Computed values

We ran optPBE-vdW on Mg2LaZn2Sn2 in R-3m (remark: doubtful: it includes the strain energy of another functional's geometry) and found that its ΔHf is -0.3 eV atom⁻¹.

We ran AM05 on a neutral Zr vacancy (site 3 of 4) in ScZr9In2 in P4/mmm (24-atom cell) and found that its near-Fermi-level density of states (DOS, window half-width ≈ 0.4 eV) is 1.154 states/eV per atom.

When the Si(O) defect (next to 1 Al and 2 W) in WAlO4 in Cmmm (doped with 12.5% silicon) is calculated with DFT (PBEsol) (remark: doubtful: the average over energy may be far from the value at the Fermi level itself, and can even change the other way), the near-Fermi-level density of states (DOS, window half-width ≈ 0.4 eV) is 0.279 states/eV per atom.

We ran PET-MAD-S 1.6 (machine-learned potential) on the neutral Sr(Pd) defect (site 1 of 4) in Sr2Pd3AsP2 in Immm (32-atom cell, chemical potentials of the pure elements) and found that its defect formation enthalpy ΔHf is 0.8 eV.

We ran TM on the In2Al3P2As3(100) surface in C2 (film 4.5 angstroms in thickness) and found that its VBM depth below vacuum is 4.8 eV.

We ran PET-OMAD-S (machine-learned potential) on ScMo2Al4 in I4/mmm (remark: without LO-TO splitting) and found that its maximum zone-center phonon frequency (no LO-TO splitting) is 412 cm-1.

When Mo4Pd7Pt in C2 is calculated with EAM (force field), the mean atomic volume is 16 A^3/atom.

When Ti4Mo3 in Cm is calculated with r2SCAN+SOC, the near-Fermi-level density of states (DOS, window half-width ≈ 0.2 eV) is 1.085 states/eV per atom.

We ran LAK on Heusler MgNi2Sb and found that its near-Fermi-level density of states (DOS, window half-width ≈ 0.4 eV) is 0.428 states/eV per atom.

We ran DFT (PBEsol) on P substituting for C (next to 3 Ta and 3 V) in Ta3V2C5 in C2/m (1 in 15) and found that its ΔE_sub is 0.8 eV.

We ran SevenNet-0 (machine-learned potential) on La3Ni2N3P2 in I4/mmm and found that its G_VRH is 50.99 GPa, its Young's modulus E in the Hill approximation is 137.3 GPa, its elastic tensor component C11 is 209.6 GPa, its elastic tensor component C12 is 129.7 GPa, its elastic tensor component C13 is 114.2 GPa and its elastic tensor component C33 is 209.4 GPa.

When the Zr2O(010) surface in Pnnm (film 8.5 angstroms in thickness) is calculated with HSE06 hybrid DFT, the near-Fermi-level density of states (DOS, window half-width ≈ 0.2 eV) is 0.850 states/eV per atom.

When the CaMg5Se6(010) surface in C2/m (film 17.6 angstroms in thickness) is calculated with DFT (PBEsol), the CBM depth below vacuum is 4.0 eV.

When the PdNiGe(10-10) surface in P-62m (film 16.1 angstroms in thickness) is calculated with HSE06 hybrid DFT (remark: doubtful: it includes the strain energy of another functional's geometry), the specific surface energy is 1.6 J/m².

When Ta3Mo5 in I4mm is calculated with EAM (force field), the elastic tensor component C44 is 103.5 GPa, the νH is 0.316, the longitudinal wave speed cL in a polycrystal is 5.336 km/s, the aggregate shear-wave velocity VS is 2.766 km/s and the Debye temperature ΘD from the average sound velocity is 363.1 K.

When the neutral Va(Ge) defect in SnGe4SiN8 in I-4 (supercell of 28 atoms) is calculated with PBEsol+SOC, the net spin magnetic moment per cell is 4 μ_B, the highest spin magnetic moment among all atomic sites is 0.520 μ_B and the max. abs. orbital moment on a single atom is 0.002 μ_B.

When PdAg2F5 in C2/c is calculated with SevenNet-l3i5+D3(BJ) (machine-learned potential), the G_VRH is 11.17 GPa, the Young's modulus E in the Hill approximation is 31.59 GPa, the νH is 0.414, the longitudinal wave speed cL in a polycrystal is 3.596 km/s, the aggregate shear-wave velocity VS is 1.374 km/s and the Debye temperature ΘD from the average sound velocity is 189.7 K.

When Cr12Sn3Si in Fm-3 is calculated with DFT-LDA (remark: doubtful: it includes the strain energy of another functional's geometry), the energy relative to the composition-weighted average of Cr3Si and Cr3Sn in their Pm-3n forms is 0.812 meV atom⁻¹.

When LaNbO4 in I41/a is calculated with r2SCAN+D3(BJ), the calculated max. energy gap near EF is 4.669 eV and the calculated E_LUMO − E_HOMO is 4.669 eV. Measurements on LaNbO4 (monoclinic fergusonite, C2/c) find a band gap of 4.35 eV (powder, UV-vis diffuse reflectance).

We ran r2SCAN+SOC on the Zn(Si) defect in Y2PtSi3 in P6/mmm (substituted fraction x = 1/12) and found that its ΔE_sub is 0.7 eV.

When Au substituting for Ni in wolframite-type NiMoO4 in P2/c (1 in 4) is calculated with r2SCAN+rVV10 (remark: not the ground state), the net spin magnetic moment per cell is 6.942 μ_B and the highest spin magnetic moment among all atomic sites is 1.658 μ_B.

We ran r2SCAN meta-GGA on the neutral Va(Al) defect (next to 1 As and 3 Sb) in InAl3AsSb3 in Amm2 (supercell of 32 atoms) and found that its calculated max. energy gap near EF is 0.485 eV and its calculated E_LUMO − E_HOMO is 0.000 eV.

When Hf2FeCoNi5 in P-1 is calculated with r2SCAN meta-GGA, the near-Fermi-level density of states (DOS, window half-width ≈ 0.4 eV) is 0.767 states/eV per atom, the spin polarization ratio near the Fermi energy is -32.72 %, the highest spin magnetic moment among all atomic sites is 2.662 μ_B and the energy relative to the composition-weighted average of Hf2FeCo6 and Hf2FeNi6 in their C2/m forms is -7.470 meV atom⁻¹.

When the WZnAl2(100) surface in I-4m2 (film 9.2 angstroms in thickness) is calculated with HSE06 hybrid DFT, the calculated electronic band gap is 0.0 eV.

We ran r2SCAN meta-GGA on the N(O) defect in ordered Ga0.5Al0.5O in R-3m (substituted fraction x = 1/14) and found that its lattice parameter along the a axis is 2.824 Å, its length of lattice vector c is 18.02 Å, its average of the 4 shortest interatomic distances from the doping site is 1.896 Å and its volume change per atom is 0.637 %.

We ran r2SCAN meta-GGA on the Al(Pt) defect in damiaoite (PtIn2) (substituted fraction x = 1/8) and found that its lattice parameter along the a axis is 6.432 Å, its average of the 8 shortest interatomic distances from the doping site is 2.853 Å and its volume change per atom is 1.323 %.

We ran HSE12s on scheelite-type barium tungstate in I41/a and found that its calculated max. energy gap near EF is 6.730 eV and its calculated E_LUMO − E_HOMO is 6.730 eV.

We ran HISS on a sheet of InGaSeTe in P3m1 (layer count 3) and found that its calculated electronic band gap is 1.0 eV.

We ran DFT (PBEsol) on the Cl(S) defect in Cu2ZnSiS2Se2 in C2 (doped with 25% chlorine) and found that its net spin magnetic moment per cell is 0.917 μ_B and its highest spin magnetic moment among all atomic sites is 0.211 μ_B.

We ran DFT (PBEsol) on LiBa2AlS4 in P21/m and found that its mean atomic volume is 24 A^3/atom.

When TiMo2RuN4 in P-3m1 is calculated with r2SCAN meta-GGA, the lattice parameter along the a axis is 2.864 Å, the length of lattice vector c is 11.11 Å, the ρ is 8.353 g/cc, the mean NN distance is 2.142 Å and the separation of the closest pair of atoms is 2.116 Å.

When the InGa4PSb4(11-20) surface in R3m (film 8.6 angstroms in thickness) is calculated with DFT (PBEsol), the VBM depth below vacuum is 4.7 eV.